Crystal; Space group; System; Method; Remark; Result; observed
HfZrO4; P21/m; neutral Zr vacancy, 24-atom cell, from the pure elements; PET-OMat-S+D3(BJ) (machine-learned potential); -; ΔEf 16.28 eV; -
SnSSe; P2/m; nanosheet, layer count 5; PBE0; -; calculated VBM–CBM gap 2.10 eV; SnSSe (alloy, P-3m1): band gap = 1.59 eV (nanostructure, diffuse reflectance)
FeNi (100); C2/m; film thickness 8.1 Å; DFT-r2SCAN; -; "mean density of states in a window of roughly ±0.2 eV centred on EF 0.872 states/eV per atom; spin polarization ratio near the Fermi energy -65.61 %; max. atomic spin moment ms 3.033 Bohr magnetons"; -
Ru4GeSi3; R3; In substituting for Ge, 1 in 4; DFT-r2SCAN; -; "cell length a 6.695 angstrom; unit-cell edge length c 8.392 angstrom; average nearest-neighbor distance at the 13-coordinate dopant site 2.797 angstrom; relative variation of the volume per atom 1.518 %"; -
Ga2Al3AsSb4; Imm2; (100) surface, 4.3 Å film; DFT-PBE; -; conduction band minimum below the vacuum level 4.16 eV; -
TiZrO4 (010); P21/m; film thickness 7.2 Å; DFT-PBEsol; -; "average nearest-neighbor distance 1.895 angstrom; z_max − z_min of the slab's atomic positions 5.901 angstrom; smallest interatomic separation 1.761 angstrom"; -
Si3H; -; neutral H vacancy defect (Vac(H)) in a sheet, periodic cell with 32 atoms; DFT (LDA); -; "thickness between the outermost atoms 10.04 angstrom; mean outward relaxation of the nearest neighbours around the defect 0.054 angstrom; greatest distance moved by any host atom 0.054 angstrom"; -
delta-WN; P-6m2; (11-20) surface, 11.5 Å film; DFT-r2SCAN; -; work function Φ 4.50 eV; WN (phase not stated): work function = 5 eV
KHgSb; P63/mmc; neutral Hg-on-Sb antisite, 24-atom cell; PBE0; doubtful: the step to a band edge, which was taken from another method's bands, may not hold here; calculated E_LUMO − E_HOMO 0.000 eV; -
CoPd; P63/mmc; (10-10) surface, 4.6 Å film; DFT-PBEsol; -; "average nearest-neighbor distance 2.451 angstrom; z_max − z_min of the slab's atomic positions 3.477 angstrom; smallest interatomic separation 2.345 angstrom"; -
rock-salt PbTe (001); Fm-3m; film thickness 6.4 Å; vdW-DF-cx; -; ionization potential (IP) 4.54 eV; PbTe (Fm-3m): ionisation energy = 4.9 eV (photoemission threshold)
Bi2O2Se; I4/mmm; As substituting for Se, 1 in 5; DFT-PBE; doubtful; "net spin magnetic moment per cell 1 Bohr magnetons; max. atomic spin moment ms 0.230 Bohr magnetons"; -
Al3AuLa; I4mm; Si dopant on an Al site (Si(Al)) (4-fold site), substitution level 1/15; DFT-PBEsol; -; mean density of states in a window of roughly ±0.4 eV centred on EF 0.272 states/eV per atom; -
Cs2SiCl6; Fm-3m; -; r²SCAN+rVV10; -; CBM effective mass 0.65 mₑ; -
ZnCdTe2 (11-20); P3m1; film thickness 6.7 Å; DFT-HSE06; -; ionization potential (IP) 5.99 eV; -
Ti3SnO8; C222; -; rigid-ion Morse (force field); -; compression modulus 183 GPa; -
In2YN3 (001); Immm; film thickness 10.0 Å; DFT-r2SCAN; -; work function Φ 5.06 eV; -
In5AlP3As3; Pm; -; PET-OMAD-S (machine-learned potential); -; formation energy per atom -0.24 eV/atom; -
SnPbS2 (010); Amm2; film thickness 8.1 Å; DFT-r2SCAN; -; conduction band minimum below the vacuum level 3.95 eV; -
K4IBr2Cl; I4/mmm; -; WC; -; CBM effective mass 0.33 mₑ; -
SnSiC2; P-4m2; neutral C on the Si site (C(Si)), periodic cell with 32 atoms; DFT-PBE; -; "mean outward relaxation of the nearest neighbours around the defect -0.239 angstrom; greatest distance moved by any host atom 0.239 angstrom"; -
In3Ga2Al3P3N5; Cm; -; vdW-DF; -; alloy formation enthalpy from the Cm parent compounds In3Ga2Al3P8 and In3Ga2Al3N8 196.5 meV per atom; -
GaIn3O6; R3; -; DFT-PBE; -; volume per atom 12.4 Å^3/atom; -
GeSiO4; Cmmm; +2% biaxial strain in the (001) plane, {001} in the parent tetragonal cell; HSE06@PBE; -; "calculated maximum bandgap in the neighbourhood of the Fermi energy 4.661 eV; calculated E_LUMO − E_HOMO 4.661 eV"; -